Task: estimate the PET-OMAD-S (machine-learned potential) result for ScBiAl2O6 (space group R3).
Answer: compression modulus 168 GPa

Q: What does HSE06 give for AlNiHf₂ (space group Pmm2)?
A: The compression modulus is 121 GPa.

Q: What does PET-OMat-S (machine-learned potential) give for Ru₂BaC₂ (space group I4/mmm)?
A: The compression modulus is 106 GPa.

Task: estimate the HSE06 result for YLa₂Ag (space group P4/mmm).
Answer: compression modulus 34 GPa

Q: What does HSE06 give for W₂SiP (space group P4mm)?
A: The compression modulus is 263 GPa.

Task: estimate the PBEsol result for VZr₂N₃ (space group Immm).
Answer: compression modulus 255 GPa

Q: What does MACE-MPA-0 (machine-learned potential) give for BiBaAsO₆ (space group P312)?
A: The compression modulus is 81 GPa.

Q: What does EAM (force field) give for Mo₂WTa (space group Cmmm)?
A: The compression modulus is 260 GPa.

Q: What does PET-OMat-S (machine-learned potential) give for Al₂Na₂P₂S (space group C2/m)?
A: The compression modulus is 34 GPa.

Task: estimate the PBEsol result for NbGaF₆ (space group Fm3̄m).
Answer: compression modulus 19 GPa

Q: What does PBEsol give for AlGaZnSc (space group Pmmm)?
A: The compression modulus is 91 GPa.

Task: estimate the PBEsol result for ZnAg₂La (space group R3̄m).
Answer: compression modulus 70 GPa

Task: estimate the PBEsol result for GaCd₃Au₄Mg₄ (space group P4̄3m).
Answer: compression modulus 71 GPa

Q: What does rVV10 give for Cu₂TeCl₆ (space group R3̄)?
A: The compression modulus is 20 GPa.

Task: estimate the MACE-MPA-0 (machine-learned potential) result for molybdenum diboride (space group Pmmn).
Answer: compression modulus 268 GPa
In the lab, MoB2 (R-3m) shows a bulk modulus of 314 GPa (powder, synchrotron XRD in diamond anvil cell to 24.1 GPa).

Task: estimate the PET-OMat-S (machine-learned potential) result for MoGeSi (space group P4/mmm).
Answer: compression modulus 177 GPa

Task: estimate the MACE-MPA-0 (machine-learned potential) result for ordered RuGa₀.₅Al₀.₅ (space group P4/mmm).
Answer: compression modulus 192 GPa

Q: What does PET-MAD-S 1.6 (machine-learned potential) give for HgK₂Se (space group Fm3̄m)?
A: The compression modulus is 19 GPa.

Task: estimate the HSE06 result for Ba2PdCuSb2 (space group P-6m2).
Answer: compression modulus 50 GPa

Task: estimate the PET-OMat-S (machine-learned potential) result for SnZr₂ (space group I4/mmm).
Answer: compression modulus 99 GPa

Task: estimate the PBEsol result for Tl₂PBi (space group I4̄2d).
Answer: compression modulus 40 GPa

Q: What does HSEsol give for Ti2Pt2NiCuAl2 (space group P-4m2)?
A: The compression modulus is 197 GPa.

Task: estimate the PBEsol result for In₂AuIr (space group Pmmm).
Answer: compression modulus 141 GPa

Task: estimate the PET-OMat-S (machine-learned potential) result for Ca₂NaKCl₂Br₄ (space group Amm2).
Answer: compression modulus 17 GPa